compound, symmetry, system, experiment, functional, remark, result
FeNi2Au, R-3m, +0.75% biaxial strain in the (0001) plane, -, PBEsol+DMFT, -, largest persistent d-electron local moment in the paramagnet 2.605 Bohr magnetons; largest instantaneous d-shell moment m_inst 2.804 Bohr magnetons
MnNi7, P4/mmm, -, -, PBEsol, -, magnetic moment 0.4 μB/atom
AlB2N2P, P3m1, -, -, r²SCAN, -, cell volume per atom 9 Å^3/atom
PdNb2Se6, C2/m, -, -, rev-vdW-DF2, -, density of electronic states g(E) within roughly 0.2 eV on either side of the Fermi level 0.541 states/eV per atom
HCl, Pnma, external pressure of 1.5 GPa, -, rSCAN, -, calculated band-gap energy 6.3 eV
Ta3N5, Cmcm, -3% [100] uniaxial strain, -, PBEsol, -, strain energy Es 9.635 meV atom⁻¹; σ_uniaxial (tensile > 0) -7.823 GPa
SmScP2, R-3m, -, -, MACE-MPA-0 (machine-learned potential), without LO-TO splitting, highest Γ-point phonon frequency 309 cm^-1
FeCo4Pd, P6/mmm, -, -, LDA, -, density of electronic states g(E) within roughly 0.2 eV on either side of the Fermi level 0.858 states/eV per atom; DOS spin polarization near EF -60.15 %; largest atomic spin magnetic moment 2.610 Bohr magnetons
Cs2LiYI6, Fm-3m, -1% [110] uniaxial strain, -, MS-PBEl, -, strain energy Es 0.214 meV atom⁻¹; σ_uniaxial (tensile > 0) -0.147 GPa
ScInSe2, R-3m, using the DyInSe2 cell parameters, -, r²SCAN, -, calculated direct band gap 0.759 eV
CH6F6N3As, R-3m, external pressure of 6 GPa, -, r²SCAN+D3(BJ), -, softest optical mode frequency at q = 0 (negative if unstable) 94.41 cm^-1
C10H6N4O4, Fmmm, external pressure of 1 GPa, -, r²SCAN+D3(BJ), without LO-TO splitting, highest Γ-point phonon frequency 3220 cm^-1
Ba2MgSeO6, Fm-3m, +2.4% biaxial strain in the (001) plane, -, r²SCAN, -, calculated direct band gap 1.290 eV
Sc2PAlO6, R3, using the Sc2VAlO6 cell parameters, -, PBEsol, -, calculated band-gap energy 2.6 eV
TaCu2Al5, I4/mmm, external pressure of 6 GPa, -, PBEsol, -, compression modulus 155 GPa
W3SiC, Cmcm, -, -, PET-OMAD-S (machine-learned potential), -, "G_Hill 81.52 GPa; isotropic Young's modulus in the Voigt–Reuss–Hill (VRH) scheme 222.0 GPa; Poisson's ratio from the Hill-averaged bulk and shear moduli 0.362; polycrystalline P-wave velocity 4.981 km s⁻¹; speed of sound (shear waves, polycrystal) 2.319 km s⁻¹; elastic Debye temperature θD 331.0 K"
MgMn2Pt9, P4/mmm, -, -, HISS, -, density of electronic states g(E) within roughly 0.4 eV on either side of the Fermi level 0.436 states/eV per atom; DOS spin polarization near EF 6.95 %; largest atomic spin magnetic moment 4.414 Bohr magnetons
Ba2Sr2SiGe, P-4m2, -, -, HSE06, -, cell volume per atom 40 Å^3/atom
ordered Ru2Si0.5Ge0.5, Pmn21, -, -, SevenNet-0 (machine-learned potential), -, softest optical mode frequency at q = 0 (negative if unstable) 59.00 cm^-1
MgPb2S2Se, I4mm, -, -, PET-OMAD-S (machine-learned potential), -, softest optical mode frequency at q = 0 (negative if unstable) -115.3 cm^-1
CsNdO2, R-3m, -, CsNdO2 (P63/mmc): volume 20.03 Å³/atom (diffraction), PBEsol, -, cell volume per atom 19 Å^3/atom
ordered In0.75Ga0.25Sb, R-3m, -, -, MACE-MPA-0 (machine-learned potential), -, E_form 0.0 eV atom⁻¹
ordered W0.75Mo0.25O3, I4mm, +2.4% [100] uniaxial strain, -, r²SCAN, doubtful: two programs disagree under PBEsol, ⟨dNN⟩ 1.831 angstrom; d_min(Mo–first shell) 1.727 angstrom
Ti3Co3Ge2Si, P-62m, -2% [11-20] uniaxial strain, -, PBEsol, -, average Poisson strain 0.619 %
Cd2Hg2ZnSe3S2, Cm, +1% biaxial strain in the (100) plane, -, HSE06, -, calculated band-gap energy 1.0 eV
SrY2Se4, P2/m, -, -, r²SCAN, -, CBM effective mass 0.44 m₀
Cs2PdS2, Cmc21, "biaxial ε∥ = -2.4%, (100) plane", -, HSE06, -, lattice parameter along the a axis 3.737 angstrom; lattice constant b 12.42 angstrom; c lattice constant 12.54 angstrom; mass per unit volume 4.981 g cm⁻³; ⟨dNN⟩ 2.797 angstrom; d_min(S–first shell) 2.389 angstrom
SnTiO3, I4/m, -, -, PBEsol, -, E_form -2.4 eV atom⁻¹
RuIn3, P42/mnm, "biaxial ε∥ = +3%, (110) plane", -, PBEsol, doubtful: the gap is so narrow that the bands may be crossed or inverted, calculated direct band gap 0.292 eV
PtNiSi2, Pm, -1.6% biaxial strain in the (001) plane, -, r²SCAN, -, cell volume per atom 13 Å^3/atom
BaSrZr2As4O16, C2/m, strained +3.6% in shear between [010] and [001], -, PBEsol, -, strain energy Es 1.725 meV atom⁻¹; shearing stress (τ) 0.991 GPa
RuZr5N5, C2/m, -, -, PBEsol, -, density of electronic states g(E) within roughly 0.4 eV on either side of the Fermi level 0.544 states/eV per atom